First-principles data

AFQMC on the volume (with the RPA's size correction) run on cubic CaZrF6 (Fm-3m) finished: bulk modulus K calculated with AFQMC = 62 GPa, V_0 (AFQMC) = 19.31 Å3/atom, auxiliary-field quantum Monte Carlo correction to the volume = -0.6 %; vs expt.: bulk modulus = 37 GPa (300 K)
r2SCAN meta-GGA run on SrCaAgF5 (strontium calcium silver fluoride) (Immm, No. 71) finished: calculated smallest direct gap = 0.05 eV
r2SCAN meta-GGA run on Tc3Sn (Pmmn), no spin finished: average volume per atom = 15.6 Å3/atom
r2SCAN meta-GGA run on B7C6N7 (R3m) finished: calculated bandgap = 1.79 eV